Calculated properties

Within HSE06@PBE, PbSi7C8 (P3m1, no. 156) is found to have a computed smallest direct gap of 1.543 eV.

Cu3ScSe3 (R-3, no. 148) was studied in DFT-r2SCAN, where its computed band gap equals 1.04 eV.

KAsF6 (R-3, no. 148) was studied in DFT-PBE, where its density equals 2.615 g/cm³, its mean distance to the nearest neighbour equals 1.906 Å and its mean distance from the K site to its 6 nearest neighbours equals 2.737 Å.

FeMnTi2 (P4/mmm, no. 123) was studied in MACE-MPA-0 (machine-learned potential), where its lowest optical phonon at the zone centre (negative if imaginary) equals 166.9 cm⁻¹.

Cr2YLaO6 (R3, no. 146) (uniaxial strain ∥ [0001]: +1%) was studied in MACE-MPA-0 (machine-learned potential), where its volume equals 12.0 Å³ per atom.

SnFe2Si (P-6m2, no. 187) was studied in DFT (LDA) (remark: doubtful: it includes the strain energy of another functional's geometry), where its formation energy equals -0.26 eV per atom.

A nanosheet of ReWNbS6 (in-plane ε_xx = ε_yy = +1.2%) was studied in DFT-PBE (remark: doubtful), where its hole mass (harmonic mean over directions) equals 4.370 m_e.

Within r2SCANh, 1T-VCl2 (P-3m1) (remark: not the ground state) is found to have a magnetic moment of 1.00 μB per atom.

Within MACE-MPA-0 (machine-learned potential), PdS (Fm-3m, no. 225) is found to have an elastic Debye temperature of 258.1 K.

ZrTiSr2O6 (P4/mmm, no. 123) was studied in DFT-PBEsol, where its computed band gap equals 1.77 eV.

CdFe2O4 (I41/amd) (+2% biaxial strain in the (001) plane) was studied in MACE-MPA-0 (machine-learned potential) (remark: doubtful), where its energy relative to the unstrained cell equals 4.665 meV/atom and its mean in-plane stress, positive in tension equals 2.971 GPa.

Experimentally, unstrained SiC (P63mc) has an electronic permittivity of 6.84 (along c, long-wavelength limit of Cauchy fit to measured indices). Within DFT-PBE, wurtzite SiC (uniaxial strain ∥ [1-100]: -2%) is found to have a lowest optical phonon at the zone centre (negative if imaginary) of 254.9 cm⁻¹ and a mean electronic relative permittivity of 7.057.

Within DFT (LDA), Ni8Ge3Si (Pmm2, no. 25) (uniaxial strain ∥ [010]: +1.5%, transverse dimensions constant) is found to have a density of states within about 0.4 eV of the Fermi level of 0.567 states/eV per atom.

Within PBE+D3(BJ), HgPbO2 (Pmma, no. 51) (lattice parameters set to PbCdO2 values) is found to have a mean distance to the nearest neighbour of 2.333 Å and a mean distance from the Hg site to its 5 nearest neighbours of 2.483 Å.

Within revPBE, SiGe3O8 (P3m1, no. 156) (remark: doubtful: it includes the strain energy of another functional's geometry) is found to have a formation energy of -1.63 eV per atom.

PtPdNiSi6 (Imm2) was studied in DFT-PBEsol, where its density of states within about 0.2 eV of the Fermi level equals 0.290 states/eV per atom.

Within DFT (LDA), 1T-PtSe2 is found to have a density of states within about 0.2 eV of the Fermi level of 0.251 states/eV per atom.

TiVO4 (Cmmm) (+2% biaxial strain in the (001) plane) was studied in MACE-MPA-0 (machine-learned potential), where its energy relative to the unstrained cell equals 5.901 meV/atom and its mean in-plane stress, positive in tension equals 4.474 GPa.

Within DFT-r2SCAN, CaPbSn2O6 (P4/mmm) (remark: doubtful) is found to have a hole mass (harmonic mean over directions) of 1.707 m_e.

Within WC, RbCsCl2 (P-3m1, no. 164) ((0001) in-plane biaxial strain of +3%, no out-of-plane cell relaxation) is found to have a computed band gap of 4.89 eV.

TiPtSi (F-43m, no. 216) was studied in optB88-vdW, where its magnetic moment equals 0.07 μB per atom.

wurtzite MgSe (P63mc) was studied in PET-OMAD-S (machine-learned potential), where its shear modulus (Hill average) equals 11.25 GPa, its Young's modulus (Hill average) equals 31.34 GPa, its elastic constant C11 equals 66.30 GPa, its elastic constant C12 equals 47.56 GPa, its elastic constant C13 equals 35.40 GPa and its elastic constant C33 equals 70.15 GPa.

Within rev-vdW-DF2, Al4Se3S (P3m1, no. 156) is found to have a formation energy of -0.80 eV per atom.

Ga4TeSe3 (P3m1) (+1% biaxial strain in the (0001) plane, other dimensions held) was studied in PBE+D3(BJ), where its hole mass (harmonic mean over directions) equals 0.119 m_e, its energy relative to the unstrained cell equals 1.524 meV/atom and its mean in-plane stress, positive in tension equals 1.054 GPa.